Computed values

LaTaSbO$_{6}$ (space group P312) was studied in TM, where its volume equals 14.5 Å³/atom.
Experiment gives YP (Fm-3m) a volume of 22.69 Å³/atom (diffraction). Within DFT-HSE06, rock-salt YP (space group Fm-3m) is found to have a volume of 22.7 Å³/atom.
Within DFT-r2SCAN, ordered Cs$_{0.5}$Na$_{0.5}$CdSb (space group P-3m1) ([1-100] axis strained uniaxially by +1.5%) is found to have a volume of 33.0 Å³/atom.
lutetium nickel silicide (LuNi$_{2}$Si$_{3}$) (space group I4/mmm) was studied in PET-OMat-S (machine-learned potential), where its volume equals 14.7 Å³/atom.
ordered AlZrTe$_{0.5}$Se$_{0.5}$ (space group P4mm) was studied in DFT-PBEsol, where its volume equals 21.3 Å³/atom.
Within LAK, indium gallium aluminum nitride (In$_{4}$GaAlN$_{6}$) (space group P3) is found to have a volume of 14.3 Å³/atom.
Within rVV10, Mg$_{2}$MnIBr$_{5}$ (space group Cm) (↑↓↑↓ spin stacking of (001) planes) is found to have a volume of 28.3 Å³/atom.
As measured, unstrained La2O2S (P-3m1) has a volume of 19.70 Å³/atom (diffraction). Within MACE-MPA-0 (machine-learned potential), hexagonal La$_{2}$O$_{2}$S (+4.5% (0001) biaxial strain) is found to have a volume of 20.9 Å³/atom.